Crystal	Symmetry	Functional	Remark	Theoretical E_gap [eV]	experimental value
CaH(BH4)	Pmn21	HSE06	-	4.83	-
fergusonite-type SmTaO4	-	HSE06	4f levels left out	5.70	optical gap = 3.68 eV (diffuse reflectance)
TlCaF3	R3m	HSE06	-	5.69	-
Mg2Al2Se3S2	P-3m1	DD-RSH-CAM with spin-orbit coupling	-	2.85	-
Pr3InO	Pm-3m	r2SCAN	4f levels left out	0.00	-
olivine-type Mg2GeS4	-	evGW0	-	4.43	-
BaPd(SeO3)2	C2/c	HSE06	-	3.42	band gap = 2.15 eV (powder, diffuse reflectance absorption edge)
K2Cu2ThTe4	C2/m	HSE06	-	1.01	-
Pb23GeO24	Amm2	HSE06+D3	-	1.58	-
C4P2F12	P-1	HSE06	-	5.14	-
Zn4TeS3	P-43m	r2SCAN	-	1.71	-
PtS	P4_2/m	G0W0 with spin-orbit coupling	-	0.85	PtS (P42/mmc): optical gap = 0.8 eV (298 K)
LaBiO2I2	P4mm	optB86b-vdW	-	1.55	-
Ba2Zn6Si3	P-62m	r2SCAN	-	0.00	-
AgTaWO6	Ima2	HSE06	-	3.83	-
La5CS4	I4/m	r2SCAN+rVV10	-	0.00	-